Computed values

r2SCAN+U predicts that FeTiB2O6 in #13 has a density of 3.94 g/cm³ and an energy above competing phases of 24 meV/atom. r2SCAN+rVV10 gives Rh3Te4 in R-3 (no spin) a density of 8.19 g/cm³, a cohesive energy of 4.27 eV/atom and a states at Fermi level of 0.475 per eV per atom. r²SCAN gives wurtzite carborundum a formation energy of -0.29 eV/atom. Measurements on SiC (cubic, beta, F-43m) find a formation enthalpy of -65.3 kJ/mol (298.15 K). r2SCAN+rVV10 gives a (20-25)-oriented surface of arsenic(V) fluoride (AsF5) in #155 a surface energy of 0.10 J/m2. PBEsol+DMFT at 600 K with a fixed double counting, paramagnetic predicts that TiFeSi in Pnma (double counting: fixed, bands: pbesol, kelvin: 600) has a paramagnet's gap by DMFT of 0.0 eV, a mass enhancement by DMFT of 2.30, an electronic heat capacity coefficient γ by DMFT, per formula unit of 28.3 mJ/(mol K²), a paramagnet's largest lasting local moment along one axis by DMFT of 1.10 μB and a largest instantaneous local moment along one axis by DMFT of 1.97 μB. r2SCAN+U gives PdTiO2 in Pmm2 (remark: the magnetic order is undecided) a magnetic moment of 0.03 μB/atom. r2SCAN+U gives Cu5Nd4O11 in #12 a shear modulus of 52 GPa and a Young's modulus of 137 GPa. r²SCAN predicts that CuCo2Ti8C8 in #129 has a calculated band gap of 0.00 eV. r2SCAN+rVV10 predicts that ZrRhSbSe5 in #6 has a formation energy of -0.84 eV/atom. r2SCAN+rVV10 gives scandium sesquitelluride (Sc2Te3) in #11 a volume of 30.0 Å³/atom. Experimentally, Sc2Te3 (Fddd) has a volume of 29.41 Å³/atom (298 K, diffraction). r2SCAN+rVV10 gives Pt2O5Se in #11 a magnetic moment of 0.00 μB/atom. r²SCAN gives GaBa2K2Ge2 in #6 a volume of 42.8 Å³/atom.